{"formula": "InGaO3", "sg": "#155", "xc": "RPBE", "volume [Å³/atom]": 12.1, "measured": "InGaO3 (P63/mmc): volume = 11.42 Å³/atom (diffraction)"}
{"formula": "MoTi3Si4", "sg": "#47", "xc": "DFT-r2SCAN", "volume [Å³/atom]": 14.4}
{"formula": "NaFeN", "sg": "P63mc", "xc": "DFT-PBEsol", "volume [Å³/atom]": 12.4}
{"formula": "NbWMo2S8", "sg": "#25", "xc": "rev-vdW-DF2", "volume [Å³/atom]": 18.1}
{"formula": "CdZrCSe", "sg": "#156", "case": "+2% [0001] uniaxial strain", "xc": "SevenNet-l3i5 (machine-learned potential)", "volume [Å³/atom]": 24.1}
{"formula": "Ge3Si", "sg": "#31", "case": "+1.5% [001] uniaxial strain", "xc": "DFT (LDA)", "volume [Å³/atom]": 21.4}
{"formula": "Ge2BiSbTe5", "sg": "#8", "case": "-0.75% biaxial strain parallel to (001)", "xc": "DFT-r2SCAN", "volume [Å³/atom]": 32.4}
{"formula": "Pt2AuAg", "sg": "#10", "case": "+1.5% biaxial strain parallel to (001)", "xc": "EAM (force field)", "volume [Å³/atom]": 15.7}
{"formula": "IrNiSi4", "sg": "#166", "case": "pressure: 2 GPa", "xc": "PET-OMat-S (machine-learned potential)", "volume [Å³/atom]": 14.3}
{"formula": "TiSn3S8", "sg": "#166", "xc": "PW91", "volume [Å³/atom]": 23.9}
{"formula": "SrAl2ZrO6", "sg": "#123", "xc": "MACE-MPA-0 (machine-learned potential)", "volume [Å³/atom]": 10.3}
{"formula": "Zr2SSe3", "sg": "#164", "case": "P-3m1 chemical order, 12% hetero-pairs", "xc": "rev-vdW-DF2", "volume [Å³/atom]": 24.6}